Compound  Symmetry  System  Theory  Remark  Result  expt.
Ca8 O31 Ta16  Cm  -  the study of doping limits (r²SCAN, against HSE06's band edges)  -  depth of the n-type pinning level below the bottom of the conduction band 1.53 eV; p-type dopability limit above the valence band edge -1.17 eV  -
Ga4 N10 Na1 Sc3 Zr2  R3m  -  HSE06  -  calculated band gap 0.00 eV  -
C5 Sb1 Ti6  R3m  -  r2SCAN  metallic, and in good metals electrons carry most of the heat  average sound velocity vm 5.51 km s⁻¹; maximum speed of sound in any direction 8.68 km s⁻¹; lowest elastic wave velocity along any direction 4.65 km s⁻¹; polycrystalline specific acoustic impedance ρv_L 46.6 MRayl; minimum lattice thermal conductivity at room temperature (Cahill model) 1.46 W m-1 K-1  -
B8 C4 Nb3 Ti5  R3m  spin-paired calculation  r2SCAN  -  enthalpy of formation -0.96 eV per atom  -
hexagonal delafossite CuScO2  -  -  a calculation of effective masses (r²SCAN on HSE06's structure, without spin-orbit coupling)  -  mean hole effective mass mh* 3.28 mₑ; lowest hole effective mass in any crystal direction 2.43 mₑ; mh* along the heaviest direction 11.18 mₑ; valence-band DOS effective mass 19.74 mₑ; vertical energy spacing from the valence band edge to the next band below 0.00 eV; smallest energy separation to the next band among states near the valence band maximum 0.00 eV  -
Ca2Zr4Ru3O2  I4/mmm  -  r2SCAN  -  average volume per atom 16.6 A^3/atom  -
Ba1 In1 Pd1 Rh1 Sn1  P4/nmm  -  r2SCAN  -  average volume per atom 24.1 A^3/atom  -
Mg2ZnTeO6  Pna21  -  r²SCAN+rVV10  -  shear modulus 62 GPa; Young's modulus E 163 GPa  -
Be1 Te4 Zn3  P3m1  -  r²SCAN+rVV10  -  net magnetization 0.00 μB/atom  -
Hf1 N4 Ti3  Pm-3m  neutral nitrogen-site vacancy (V_N)  r2SCAN  -  net magnetic moment of the vacancy supercell relative to the pristine supercell 0.00 μ_B  -
Ta2MnCo3  R-3m  (21-31) surface  r2SCAN  -  work function 4.11 eV  -
In3AsP2  Cc  -  HSE06  -  calculated band gap 1.07 eV  -
Al5Mo7N14  Cmcm  (401) surface  PBEsol  -  γ_surf 2.88 J m⁻²  -
Cu3Si2  R-3m  (01-15) surface  r2SCAN  -  work function 4.56 eV  -
Mg1 Nb6 O24 Sc5  P1  -  r2SCAN  -  bulk modulus B 165 GPa  -
KMg2BiTe  Pnnm  -  HSE06+D3  -  calculated band gap 1.88 eV  -
Al1 As2 Cs2 Li1  Ibam  -  G0W0@r²SCAN  -  calculated Eg (G0W0) 2.60 eV  -
orthorhombic InS  Pnnm  (130) face  r²SCAN+rVV10  -  γ_surf 0.71 J m⁻²  -
Th2 Y1  P6/mmm  (11-22) face  r2SCAN  -  γ_surf 1.23 J m⁻²  -
In2 O5 Si1  P21/c  -  r2SCAN  -  bulk modulus B 169 GPa  -
Mo1 Na2 O6 Ti1  C2  element: Li  r2SCAN  -  average binding energy of interstitial Li 2.20 eV; average Li insertion potential vs. Li metal 2.20 V; relative volume change on filling with lithium 0.0 %; E_hull of the Li-filled phase (that phase excluded from the hull) 83 meV atom⁻¹  -
Ta5Au4C3  R-3m  -  r2SCAN  -  average volume per atom 14.7 A^3/atom  -
orthorhombic inverse perovskite Sr3SiO  -  spin-paired calculation  HSE06  -  calculated band gap 1.43 eV  Sr3SiO (Pnma): band gap = 0.84 eV (powder, diffuse reflectance)
Ge1 Y1  I41/amd  -  r2SCAN  -  average volume per atom 22.8 A^3/atom  -
NaSnP  R3m  -  r²SCAN+rVV10  -  average volume per atom 25.3 A^3/atom  -
F4 O4 Te1 Zn3  P2/c  -  r²SCAN+rVV10  -  net magnetization 0.00 μB/atom  -
Cs1 Pb1  I41/acd  -  r²SCAN+rVV10  -  net magnetization 0.00 μB/atom  -
Fe1 Ir2 Mn1  Cmcm  -  r2SCAN  -  average volume per atom 13.5 A^3/atom  -
Bi2 Mn1 O4  P42/mbc  -  r²SCANh  -  average volume per atom 16.9 A^3/atom  -
B16 Mg1 N16  P3m1  -  r2SCAN  -  high-frequency dielectric constant ε∞ (r2SCAN) 4.70  -
In2 N3 Ti4  R-3m  -  r2SCAN  -  enthalpy of formation -1.38 eV per atom  -
Gd1 K3 O6 Sc2  C2/m  (10-1) face  r2SCAN  -  γ_surf 0.60 J m⁻²  -